Simulation summary

cubic VK2Br6 [Fm-3m], spins alternating (001) planes by r2SCAN meta-GGA (remark: doubtful: it includes the strain energy of another functional's geometry) => ΔE with respect to the FM-initialized state -126.7 meV per V atom
hexagonal SnFe3 [P6_3/mmc], +1% biaxial strain in the (10-10) plane, other dimensions held by TM => net magnetization 1.73 Bohr magnetons per atom; vs experimental value: SnFe3 (P63/mmc): net moment = 1.7 μB/atom (at 2 K, by SQUID magnetometry, on a single crystal)
cubic AuRh2Ge [Fm-3m], on the lattice of Rh2CuGe by HSE06 hybrid DFT => stiffness matrix element C44 30.43 GPa, Voigt-Reuss-Hill Poisson ratio ν_VRH 0.452, longitudinal acoustic velocity (polycrystalline average) 5.367 km/s, aggregate shear-wave velocity VS 1.588 km/s, ΘD (elastic) 229.3 K
orthorhombic Al2PtCa [Cmcm] by GGA-PBEsol => ρ 6.183 g/cm^3, average nearest-neighbor distance 2.625 Å, cell parameter a 4.181 Å, cell parameter along the b axis 10.31 Å, lattice constant c 7.205 Å, average distance from the Ca site to its 15 nearest neighbors 3.298 Å